Calculated properties

Task: estimate the MS-PBEl result for PtSbS (P213, cubic) (external pressure of 4 GPa).
Answer: average volume per atom 19 Å^3/atom

Q: What does LAK give for CrRu3 (Pm-3m) (+2.4% uniaxial strain along [001], other dimensions held)?
A: The D(E) averaged from about 0.2 eV below to about 0.2 eV above E_F is 1.089 states/eV per atom, the average electron speed at the Fermi level is 4.332 10⁵ m/s, the strain-induced change in total energy is 9.026 meV per atom and the axial stress under uniaxial loading (tensile positive) is 8.876 GPa.

Task: estimate the r2SCAN meta-GGA result for CuIr3Ti2Si4 (P-4m2, tetragonal).
Answer: D(E) averaged from about 0.2 eV below to about 0.2 eV above E_F 0.617 states/eV per atom, arithmetic mean of the Voigt and Reuss shear moduli 45.66 GPa, Hill-averaged Young's modulus 126.6 GPa, c11 204.3 GPa, c12 171.7 GPa and c13 156.5 GPa

Task: estimate the SCAN result for SnCdAu2S4 (Pmn21, orthorhombic) (remark: doubtful: it includes the strain energy of another functional's geometry).
Answer: ΔE_f -0.3 eV atom⁻¹

Task: estimate the GGA-PBEsol result for Mn6CAs2 (P-31m) (at 10 GPa).
Answer: average volume per atom 11 Å^3/atom

Q: What does HSE06 hybrid DFT give for Al4Mg4CaSrN8 (P1, triclinic)?
A: The a is 5.983 Å, the unit-cell parameter b is 5.993 Å, the lattice parameter c is 6.568 Å, the density is 3.391 g/cm3, the nearest-neighbor distance averaged over all atoms is 1.997 Å and the minimum first-shell coordination distance d_min of Sr is 2.663 Å.

Q: What does SevenNet-0 (machine-learned potential) give for neptunium tetrachloride (NpCl4) (I41/amd, tetragonal)?
A: The average volume per atom is 27 Å^3/atom.
In the lab, it shows a volume of 25.38 Å³/atom (diffraction).

Task: estimate the GAM result for Sn4Ru6Pd (P3m1, trigonal).
Answer: magnetization M 0.3 Bohr magnetons per atom